DFT results

| compound | space group | method | remark | result | measured |
|---|---|---|---|---|---|
| Ni2ZrAl | Fm-3m | AM05 | - | lattice constant a 6.053 Å | a = 6.123 Å (Cu2MnAl type) |
| BaF4Zn | Cmc2_1 | r²SCAN+D3 | - | lattice constant a 4.209 Å; b 14.401 Å; unit cell dimension c 5.790 Å | a = 4.191, b = 14.513, c = 5.836 Å (10 K, diffraction, on the paper's own axes) |
| FeGa3 | P42/mnm | vdW-DF3-opt2 | - | lattice constant a 6.227 Å; unit cell dimension c 6.534 Å | a = 6.267, c = 6.56 Å (tetragonal, powder XRD) |
| α-Li3N | - | optB86b-vdW | - | lattice constant a 3.625 Å; unit cell dimension c 3.862 Å | a = 3.648, c = 3.875 Å (α) |
| YGG (Ga5O12Y3) | - | r²SCAN+D4 | - | lattice constant a 12.250 Å | a = 12.27 Å (garnet) |
| HoRh2 | Fd-3m | BEEF-vdW | - | lattice constant a 7.553 Å | a = 7.426 Å (C15 Cu2Mg type) |
| InBr3 | C2/m | BLYP | it relaxed far from the starting structure | lattice constant a 7.127 Å; b 12.346 Å; unit cell dimension c 11.697 Å; unit-cell angle β 101.13 deg | a = 6.646, b = 11.641, c = 6.633 Å (diffraction, on the paper's own axes) |
| Ce7Ni3 | P6_3mc | AM05 | - | lattice constant a 9.305 Å; unit cell dimension c 5.869 Å | - |
| CsO3V | Pbcm | r²SCAN+D3 | - | lattice constant a 5.384 Å; b 12.188 Å; unit cell dimension c 5.769 Å | a = 5.393, b = 12.249, c = 5.786 Å (diffraction, on the paper's own axes) |
| gamma′-Fe4N | - | BLYP | - | lattice constant a 3.845 Å | a = 3.795 Å (antiperovskite, bulk) |
| La4Cu6MnS10 | P-1 | revPBE | - | lattice constant a 6.695 Å; b 7.363 Å; unit cell dimension c 8.918 Å; α 83.45 deg; unit-cell angle β 74.37 deg; unit-cell parameter γ 89.63 deg | - |
| AuGeY | P6_3mc | RPBE | - | lattice constant a 4.504 Å; unit cell dimension c 7.447 Å | a = 4.41, c = 7.309 Å (diffraction) |
| ClFeO | Pmmn | r²SCAN | - | lattice constant a 3.325 Å; b 3.742 Å; unit cell dimension c 8.178 Å | a = 3.79 Å (on the paper's own axes) |
| Ba3P3O10Cl | Pca21 | HSEsol | - | lattice constant a 14.140 Å; b 5.549 Å; unit cell dimension c 14.083 Å | a = 14.277, b = 5.597, c = 14.159 Å (293 K, diffraction, on the paper's own axes) |
| zinc-blende AlP | F-43m | r²SCAN+D4 | - | lattice constant a 5.463 Å | a = 5.451 Å (cubic) |
| H3O6RbSe2 | P2_12_12_1 | rev-vdW-DF2 | - | lattice constant a 5.918 Å; b 6.229 Å; unit cell dimension c 17.784 Å | a = 5.899, b = 6.243, c = 17.909 Å (diffraction, on the paper's own axes) |
| YbVO4 | I41/amd | PBE0 | - | lattice constant a 7.052 Å; unit cell dimension c 6.224 Å | a = 7.02, c = 6.23 Å (ZrSiO4 type) |
| BaO8SeV2 | Pnma | vdW-DF3-opt2 | - | lattice constant a 13.864 Å; b 5.390 Å; unit cell dimension c 8.950 Å | a = 13.929, b = 5.379, c = 8.985 Å (296 K, diffraction, on the paper's own axes) |
| Al3Pt2 | P-3m1 | r²SCAN+rVV10 | - | lattice constant a 4.201 Å; unit cell dimension c 5.179 Å | a = 4.207, c = 5.173 Å (Ni2Al3 type, powder XRD with LaB6 standard) |
| wurtzite GaN | P63mc | optB88-vdW | - | lattice constant a 3.214 Å; unit cell dimension c 5.242 Å | a = 3.189, c = 5.185 Å (hexagonal) |
| D024 ZrPd3 | P63/mmc | HSEsol | - | lattice constant a 5.580 Å; unit cell dimension c 9.181 Å | a = 5.612, c = 9.235 Å (DO24) |
| hexagonal FeGe | - | rVV10 | - | lattice constant a 4.991 Å; unit cell dimension c 4.095 Å | a = 4.995, c = 4.053 Å (hexagonal B35 (CoSn-type) kagome, undistorted 1x1x1, single crystal, 300 K, single-crystal X-ray diffraction) |
| vysotskite (PdS) | P42/m | GGA-PBE | - | lattice constant a 6.511 Å | a = 6.429, c = 6.611 Å (tetragonal, single crystal, X-ray diffraction) |
| Hg3Se4Tl2 | C2/c | LAK | - | lattice constant a 12.751 Å; b 7.059 Å; unit cell dimension c 14.457 Å; unit-cell angle β 114.56 deg | - |